DFT results

Within PBEsol+DMFT, a hafnium atom occupying an iron lattice site in Ru2FeAl in R-3m (1 of 8 replaced) is found to have a highest long-lived on-site d-electron moment in the paramagnetic (PM) phase of 2.527 Bohr magnetons and a largest instantaneous d-electron local moment of 2.773 Bohr magnetons. Within HSE06, CsKNa2Te2 in P-3m1 is found to have an a of 5.389 Å, a lattice parameter c of 9.032 Å, a calculated density of 3.459 g/cc, a mean distance to the closest neighbouring atom of 3.345 Å and a shortest nearest-neighbor distance of 3.144 Å. The (110) facet of Y2AuAg3 in P4mm (5.2 Å thick) was studied in PBEsol, where its work function equals 3.47 eV. Within AM05, KLi2As in Pmmn is found to have a bulk modulus K of 20 GPa. cubic SrTiO3 in Pm-3m was studied in vdW-DF3-opt1, where its computed largest Eg near the Fermi energy equals 1.930 eV and its computed gap between the highest occupied and lowest unoccupied levels equals 1.930 eV. As measured, it has a band gap of 3.2 eV (powder, photoelectrochemical photocurrent spectrum). TaW2 in P63/mmc was studied in HSE06, where its ΔEf equals 0.08 eV/atom. A neutral Hg vacancy (site 3 of 3) in Cd2Hg3STe4 in Cm (30-atom cell, from the pure elements) was studied in mBEEF, where its formation energy E_f equals 1.70 eV. A neutral missing phosphorus atom (site 4 of 5) in B6P5As in Cm (supercell of 24 atoms) was studied in r²SCAN+rVV10, where its total spin magnetic moment of the cell equals 1 Bohr magnetons and its maximum spin magnetic moment on a single atom equals 0.340 Bohr magnetons. Ti substituting for In in TiAl3-type Pd3In in I4/mmm (1 in 8) was studied in WC (remark: doubtful: it includes the strain energy of another functional's geometry), where its substitutional energy equals -0.55 eV. Pt2Ni3Al5 in P2/m was studied in r2SCAN, where its shortest nearest-neighbor distance equals 2.487 Å. Sc2PtRh7In6 in Pm was studied in r2SCAN, where its mean atomic volume equals 16.6 Å^3/atom. Within HISS+SOC, a 2D slab of Sr2ZnO2I2 in I4/mmm (1L nanosheet) is found to have an electron effective mass of 0.45 mₑ. Within LDA, HfZr3Ir4Sn4 in Pm is found to have a density of states within about 0.4 eV of the Fermi energy of 0.507 states/eV per atom. The (101) facet of Nb5Mn in P4/mmm (9.1 Å thick) was studied in HISS, where its density of states within about 0.2 eV of the Fermi energy equals 0.692 states/eV per atom. A cadmium atom occupying a nickel lattice site in BiNiF6 in R-3 (1 of 4 replaced) was studied in r²SCAN+rVV10, where its density of states within about 0.4 eV of the Fermi energy equals 0.118 states/eV per atom. A lead atom occupying a calcium lattice site (12-fold site) in Ca2AsH in Cmcm (1 of 16 replaced) was studied in optB88-vdW (remark: doubtful: it includes the strain energy of another functional's geometry), where its substitutional energy equals 2.80 eV.